DFT results

As<sub>2</sub>Se<sub>2</sub>S in P2<sub>1</sub> by HSE06+D3 → ΔH<sub>f</sub> -0.08 eV per atom
W<sub>3</sub>ReB<sub>2</sub> in Fmm2 by r2SCAN → shear modulus 171.4 GPa, Young modulus 444 GPa
SrGaOsO<sub>5</sub> in C2/c by a test of r2SCAN's magnetic order (no splitting calculated) → mean AM spin splitting at the HSE06 level 0.000 eV
CrCl<sub>2</sub> in P2<sub>1</sub>/c by r2SCAN+U → V/N 24.1 Å3/atom; vs lab value: CrCl2 (Pnnm): volume 22.88 Å³/atom (diffraction)
LiBa<sub>2</sub>(HF<sub>2</sub>)F<sub>4</sub> in Amm2 by G0W0 with spin-orbit coupling → calculated band gap 10.43 eV
TlLaSe4 in P4/nbm by r2SCAN+rVV10 → density 6.44 g/cc, formation energy with respect to competing phases 28 meV per atom, atomisation energy per atom 4.02 eV per atom
BaRh3In2 in P6/mmm, no spin by r2SCAN → compression modulus 107 GPa
NiVO(PO<sub>4</sub>) in C2/c by r2SCAN → density 4.23 g/cc, atomisation energy per atom 5.59 eV per atom
NaLi2NbO4 in Pmn21 by r2SCAN → magnetic moment 0.00 μ_B/atom
CuV<sub>2</sub>S<sub>4</sub> in I4<sub>1</sub>/amd by r2SCAN → magnetic moment 0.43 μ_B/atom
BPO<sub>4</sub> in P6<sub>1</sub> by r2SCAN → V/N 10.8 Å3/atom; vs lab value: BPO4 (P3121): volume 9.48 Å³/atom (diffraction)
BiNbSiO<sub>6</sub> in P312 by DD-r2SCANH with spin-orbit coupling → bandgap difference (lowest direct − fundamental, DD-r2SCANH) 0.13 eV
UHf<sub>2</sub>N<sub>4</sub> in Cmcm by r2SCAN → calculated band gap 0.10 eV
CrVO4-type AlPO<sub>4</sub> by r2SCAN0 → calculated band gap 8.80 eV; vs lab value: AlPO4 (phase not stated): optical gap 8.1 eV
Ca<sub>7</sub>Al in Fm-3m by PBE → V/N 37.4 Å3/atom
Y<sub>8</sub>Si<sub>3</sub>I<sub>8</sub> in R-3m by PBE → density 4.33 g/cc, formation energy with respect to competing phases 29 meV per atom, atomisation energy per atom 4.17 eV per atom, density of states at the Fermi level 0.54 per eV per atom
Cs<sub>2</sub>AgSbBr<sub>6</sub> double perovskite in Fm-3m by HSE06 → calculated minimum direct band gap 2.68 eV
La2CrVO6 in P21/c by HSE06 → ΔH<sub>f</sub> -3.15 eV per atom
Li1 O4 Rh1 Si1 in Imma, orthorhombic, start: r²SCAN by G₀W₀@r2SCAN → minimum direct G0W0 band gap (r2SCAN starting point) 3.84 eV, energy of the minimum direct gap above E<sub>g</sub> in r²SCAN-based G₀W₀ 0.00 eV
CsGd<sub>2</sub>Pt<sub>7</sub> in R-3m by r2SCAN → ΔH<sub>f</sub> -0.74 eV per atom
NaLi<sub>2</sub>Sb in Fm-3m by PBE → ΔH<sub>f</sub> -0.58 eV per atom
LiPt<sub>7</sub> in Fm-3m by r2SCAN → density 19.25 g/cc, formation energy with respect to competing phases -44 meV per atom, atomisation energy per atom 5.44 eV per atom, density of states at the Fermi level 1.09 per eV per atom
MgAu<sub>2</sub>Sn<sub>3</sub>Bi<sub>3</sub> in R3m by r2SCAN → compression modulus 41 GPa
KBaMn<sub>2</sub>O<sub>5</sub> in Immm by r2SCAN → V/N 13.3 Å3/atom